Simulation summary

crystal	symmetry	system	method	remark	result	observed
CaPS3	R-3	sheet, 1 layer	HSE06+D3	-	ionization potential 7.56 eV	-
α-gallia	R-3c	(11-20) slab, slab thickness = 7.5 Å	DFT (r2SCAN)	-	surface energy 1.66 J/m²	-
TiWO5	Cm	(010) surface, 5.7 Å film	DFT (r2SCAN)	-	electron affinity 5.26 eV	-
orthorhombic barium silicide	-	-	hybrid DFT (HSE06)	-	lattice constant a 9.026 Å; lattice constant b 6.724 Å; lattice constant c 11.54 Å	a = 8.92, b = 6.75, c = 11.57 Å (diffraction, on the paper's own axes)
Ti4IrAu	P4/mmm	substitutional copper impurity at the iridium site (CuIr), 1 out of 4	DFT (r2SCAN)	-	density of states within about 0.4 eV of the Fermi level 0.557 states/eV per atom	-
Mn3Fe2Co3	Pmm2	-	DFT (PBEsol)	doubtful	energy of mixing from Mn3Fe5 and Mn3Co5 in the Pmm2 structure 1.102 meV/atom; Poisson's ratio (Hill average) 0.245; longitudinal speed of sound in a polycrystal 7.282 km/s; transverse speed of sound in a polycrystal 4.229 km/s; elastic Debye temperature 647.5 K	-
Pd3CuO6	R3	neutral hydrogen at an interstitial site (H_i), 40-atom cell, μi = μi(pure element)	BEEF-vdW	doubtful: it includes the strain energy of another functional's geometry	defect formation energy 0.06 eV	-
vysotskite (palladium(II) sulfide)	P42/m	substitutional molybdenum impurity at the palladium site (MoPd) (site 3 of 3), 1 out of 16	DFT (LDA)	doubtful: it includes the strain energy of another functional's geometry	substitution energy 1.97 eV	-
MoRu2Si	P4/mmm	(110) slab, slab thickness = 4.0 Å	DFT (r2SCAN)	-	surface energy 2.60 J/m²	-
UWC2	Pnma	(001) slab, slab thickness = 16.5 Å	hybrid DFT (HSE06)	-	density of states within about 0.2 eV of the Fermi level 0.421 states/eV per atom	-
ZnVO3	P-1	(001) slab, slab thickness = 10.0 Å	hybrid DFT (HSE06)	-	calculated band gap 3.05 eV	-
HgZn2SSe2	Imm2	(010) slab, slab thickness = 4.0 Å	DFT (r2SCAN)	-	ionization potential 5.60 eV	-
VTe2H	R3m	atomically thin sheet, 2-layer	DFT (LDA)	-	hole mass (harmonic mean over directions) 0.305 m_e	-
ordered TiNiGe0.5Si0.5	Pmc21	(010) slab, slab thickness = 21.1 Å	hybrid DFT (HSE06)	-	work function 3.86 eV	-
Ni3Zn4	P63/m	substitutional aluminum impurity at the zinc site (AlZn) (next to 9 Ni and 3 Zn), 1 out of 16	DFT (r2SCAN)	-	lattice constant a 6.831 Å; lattice constant c 4.141 Å; mean distance from the doped site to its 12 nearest neighbours 2.553 Å; change in volume per atom 0.100 %	-
Ta8V3Mo	I4mm	-	HISS	-	density of states within about 0.4 eV of the Fermi level 0.829 states/eV per atom; energy of mixing from Ta2Mo and Ta2V in the P4/mmm structure -7.264 meV/atom	-
Sr2ScBiO6	R-3	(11-20) surface, 8.7 Å film	vdW-DF	doubtful: it includes the strain energy of another functional's geometry	surface energy 1.15 J/m²	-
Ga2SnTe	I-42d	(110) surface, 13.1 Å film	hybrid DFT (HSE06)	doubtful: it includes the strain energy of another functional's geometry	surface energy 0.46 J/m²	-
TiMnS4	P2/m	atomically thin sheet, 2-layer	DFT (LDA)	-	net moment 0.47 μB per atom	-
SrGe2P2	R-3m	atomically thin sheet, 2-layer	HISS	-	calculated band gap 0.39 eV	-
Cs2CuBrCl6	I4/mmm	-	hybrid DFT (HSE06)	-	calculated band gap 1.44 eV	-
Ba2NiO4	I4/mmm	(001) slab, slab thickness = 6.4 Å	HISS	-	calculated band gap 0.00 eV	-
Nb3Pd2	I4/mmm	neutral palladium monovacancy (VPd), 25-atom simulation cell, Pd-rich chemical potentials	DFT (PBEsol)	-	defect formation energy 3.00 eV	-
MgSc2B6	P6/mmm	(10-10) surface, 9.3 Å film	mBEEF	doubtful: it includes the strain energy of another functional's geometry	surface energy 2.87 J/m²	-